Computed values

At the LDA level, orthorhombic PbF$_2$ shows a calculated energy gap of 4.20 eV. When PbF2 (cubic, Fm-3m) is measured, the band gap is 5.0 eV.
At the LDA level, monoclinic Mo-Mn-Ir-Pt compound Mo$_3$Mn$_3$IrPt in Pm, No. 6 (biaxially strained by +1.5% in the (001) plane) shows a maximum first-shell Mo–neighbour separation r$_{max}$ of 2.942 angstrom and a (001) out-of-plane strain of -1.296 %.
At the PBEsol level, monoclinic In$_2$Ge$_2$O$_7$ (+1.2% uniaxial strain parallel to [001]) shows a length of lattice vector a of 6.634 angstrom, a lattice parameter b of 8.825 angstrom, a lattice parameter c of 5.020 angstrom, a volumetric mass density of 5.628 g/cm^3, a mean nearest-neighbour distance of 1.825 angstrom and a shortest In nearest-neighbour distance of 2.122 angstrom. In experiments on In2Ge2O7 (C2/m), a = 6.647, b = 8.773, c = 4.918 Å (300 K, X-ray diffraction, on the paper's own axes).
According to PBE, Al2MnNi in P4/mmm (-4.5% biaxial strain in the (100) plane) has a density of states within about 0.2 eV of the Fermi energy of 0.516 states/eV per atom, an average v$_F$ of 4.075 10⁵ m/s, a spin polarisation in the vicinity of the Fermi level of -18.80 %, a largest local magnetic moment (spin contribution) of 2.098 Bohr magnetons, a strain energy per atom of 40.34 meV/atom and a mean in-plane stress (negative in compression) of -10.65 GPa.
According to WC, tetragonal La-Pd-Ir-Sn compound La$_2$Pd$_3$IrSn$_4$ in P4mm, No. 99 has a calculated energy gap of 0.00 eV.
At the PBEsol level, rhombohedral ordered GaTe$_{0.5}$Se$_{0.5}$ in R$\bar{3}$m, No. 166 (biaxially strained by +1% in the (11$\bar{2}$0) plane) shows an average volume per atom of 22.5 Å³/atom.
According to SevenNet-l3i5 (machine-learned potential), ZrTi3O8 in Cm has an average volume per atom of 13.0 Å³/atom.
According to revPBE, orthorhombic Cs$_2$CdSnBr$_5$Cl in Amm2, No. 38 (external pressure of 2 GPa) has a calculated energy gap of 0.38 eV.
According to WC, a two-dimensional (2D) nanosheet of lead oxide PbO (biaxial in-plane strain ε = +1.5%) has a strain energy per atom of 2.975 meV/atom and a mean in-plane 2D stress (positive = tensile) of 0.804 N/m.
At the r²SCAN level, TiHfCN in R3m shows a volumetric mass density of 9.561 g/cm^3, a mean nearest-neighbour distance of 2.202 angstrom, a length of lattice vector a of 3.145 angstrom and an average nearest-neighbor distance at the 6-coordinate Hf site of 2.249 angstrom.
According to r²SCAN, monoclinic BaSnP$_2$O$_8$ in C2/m, No. 12 (-4.5% uniaxial strain parallel to [010]) has a strain energy per atom of 15.33 meV/atom and a longitudinal stress in uniaxial tension (+) or compression (−) of -7.599 GPa.
According to PBE, triclinic Ge$_2$Sb$_2$Te$_5$ in P$\bar{1}$, No. 2 (P$\bar{1}$ site ordering, fraction of unlike pairs = 61%) (remark: doubtful: the gap is so narrow that the bands may be crossed or inverted) has a calculated energy gap of 0.07 eV. Experiment gives Ge2Sb2Te5 (amorphous) an optical gap of 0.7 eV (approximate).
According to PBE, orthorhombic Ti-Co-Cu-Al compound TiCoCuAl in Pmmm, No. 47 (cell parameters taken from TiCoPtAl) has a magnetic moment per atom of 0.00 μ_B/atom.
At the PBEsol level, rhombohedral lithium tin tungsten selenide Li$_2$SnWSe$_6$ in R3, No. 146 (cell parameters taken from Li$_2$SnWS$_6$) shows a density of states within about 0.2 eV of the Fermi energy of 0.292 states/eV per atom.
According to HSE06, tetragonal lanthanum bismuth aluminum oxide LaBiAl$_2$O$_6$ in I$\bar{4}$2m, No. 121 has a calculated energy gap of 3.73 eV.
According to PBE+D3(BJ), BaCa3O4 in C2/m (-1.5% biaxial strain in the (010) plane) has an average volume per atom of 15.6 Å³/atom.